Formula & Space group & System & Functional & Remark & Result & expt. \\
\hline
K2AgVS4 & Fddd & - & vdW-DF2 & - & mean atomic volume 27.9 Å^3/atom & volume = 26.18 Å³/atom (diffraction) \\
zinc blende aluminum phosphide & - & - & DFT-r2SCAN & - & mean atomic volume 20.5 Å^3/atom & - \\
titanite (calcium titanium silicate) & C2/c & - & BLYP, Reuss's bound, as under hydrostatic pressure & - & bulk elastic modulus 111 GPa & bulk modulus = 131.4 GPa (titanite A2/a, isothermal, high-pressure A2/a phase, fit to data above 3.6 GPa, K' fixed at 4, high-pressure X-ray diffraction) \\
tetragonal sodium thiophosphate & - & - & PBE0 & the highest polar mode's & ω_TO(Γ) 578 cm⁻¹ & - \\
ScAu2 & I4/mmm & - & r2SCAN+rVV10 & - & formation energy from the elements -0.87 eV/atom & formation enthalpy = -250.2 kJ/mol, or -0.8644 eV/atom (high-temperature direct synthesis calorimetry) \\
beta-potassium hexafluoroaluminate & - & - & r2SCAN+rVV10 & - & mean atomic volume 14.8 Å^3/atom & - \\
sodium trihydrogen selenite (NaH3Se2O6) & P21/c & - & DFT-r2SCAN & - & mean atomic volume 12.0 Å^3/atom & - \\
AgNbO3 & Pbcm & - & DFT-r2SCAN & - & lattice parameter along the a axis 5.571 Å; cell length c 15.580 Å & a = 5.546, b = 5.603, c = 15.636 Å (292 K, diffraction, on the paper's own axes) \\
ZB gallium arsenide & - & geometry optimized with r2SCAN & G0W0@PBE & - & calculated bandgap 1.20 eV & band gap = 1.42 eV (sphalerite, 298 K) \\
arcanite (potassium sulfate) & - & - & DFT-PBE & the highest of several in any direction & ω_LO(q → 0) 1139 cm⁻¹ & - \\
D019 Mn3Ge & - & - & PBE+D3 & - & mean atomic volume 11.8 Å^3/atom & - \\
orthoferrite ytterbium ferrite & Pnma & - & DFT-PBE & - & spin moment of ytterbium 0.55 μB; spin moment of iron 2.59 μB & - \\